Computed values

Calculations on monoclinic CaLaAgHgO4 [P2/m] with DD-r2SCANH with spin-orbit coupling yield a calculated band gap of 4.4 eV.
Calculations on triclinic Hf8O13Se3 [P1] with HSE yield a calculated band gap of 3.4 eV.
With HSE, we obtain for CuMg7Zn8Be15AlTe32 [P-42m] a calculated band gap of 2.8 eV.
Calculations on orthorhombic CaScTiO4F [Pnma] with HSE yield a calculated band gap of 5.2 eV.
With HSE, we obtain for trigonal Sc(SH)S [P3m1] a calculated band gap of 3.2 eV.
Calculations on tetragonal PdZnAl4As4 [I-4] with DD-r2SCANH with spin-orbit coupling yield a calculated band gap of 1.4 eV.
With DD-r2SCANH, we obtain for wurtzite-derived beryllium silicon nitride a calculated band gap of 7.5 eV.
With GGA-PBEsol, we obtain for MnAuO2 [C2/m] a calculated band gap of 0.3 eV.
With an optimally tuned hybrid with spin-orbit coupling, we obtain for orthorhombic K2ZnH2Te [Pmmn] a calculated band gap of 4.6 eV.
With HSEsol, we obtain for orthorhombic Cs5AsS4F2 [Amm2] a calculated band gap of 3.2 eV.
With HSE, we obtain for monoclinic K2ZnCoO4 [Pc] a calculated band gap of 3.0 eV.
Calculations on TlBaBiTeO6 [P4/nmm] with G0W0 with spin-orbit coupling yield a calculated band gap of 2.8 eV.
With HSE, we obtain for tetragonal Hf2TiO6 [P42/mnm] a calculated band gap of 4.3 eV.
Calculations on monoclinic thorium tritelluride [P21/m] with r2SCAN+rVV10 yield a calculated band gap of 0.7 eV.
Calculations on tetragonal Ag2MgSnS4 [I-4] with HSE yield a calculated band gap of 1.9 eV.
With HSE, we obtain for tetragonal Rb6Mg5Br2Cl14 [I4mm] a calculated band gap of 5.0 eV.
Calculations on Ga16BiAs15 [P-4m2] with r2SCANh yield a calculated band gap of 1.1 eV.
With HSE, we obtain for Na26InNb7O32 [P1] a calculated band gap of 4.3 eV.
With G0W0 with spin-orbit coupling, we obtain for tetragonal Mg5Tl2In12Si5As4P20 [I-42m] a calculated band gap of 1.2 eV.
Calculations on Mg5PtV12O36 [C2/m] with HSE yield a calculated band gap of 1.4 eV.
With r²SCAN, we obtain for rhombohedral Y2ThNi9 [R-3m] a calculated band gap of 0.0 eV.
With HSEsol, we obtain for tetragonal double perovskite Sr2GaSbO6 a calculated band gap of 3.5 eV. As measured, it has a band gap of 3.52 eV (powder, 295 K, diffuse reflectance).
With DD-r2SCANH with spin-orbit coupling, we obtain for trigonal Ca3Th3F16 [P321] a calculated band gap of 3.8 eV.
Calculations on rhombohedral Be4GeSi2BC3N [R3m] with HSE06 with spin-orbit coupling yield a calculated band gap of 0.8 eV.
Calculations on orthorhombic FeNi2Te [Cmcm] with r²SCAN yield a calculated band gap of 0.0 eV.
With r²SCAN, we obtain for rutile hafnia a calculated band gap of 4.5 eV. Measurements on HfO2 (phase not stated) find a band gap of 5.8 eV (approximate).
With r²SCAN, we obtain for tetragonal Sr19O18(O2)2 [P4/mmm] a calculated band gap of 0.2 eV.
With HSE, we obtain for LiSc2(SH)S3 [Pm] a calculated band gap of 2.6 eV.
Calculations on trigonal Mg2Sc2Ti2O9 [P-3c1] with HSE yield a calculated band gap of 5.6 eV.
With r²SCAN, we obtain for La2ScZrN4 [P2/m] a calculated band gap of 0.0 eV.
With r²SCAN, we obtain for rhombohedral PdTi2AsTe2 [R-3m] a calculated band gap of 0.0 eV.
Calculations on monoclinic Zn24S23 [Pm] with DFT-LDA yield a calculated band gap of 1.9 eV.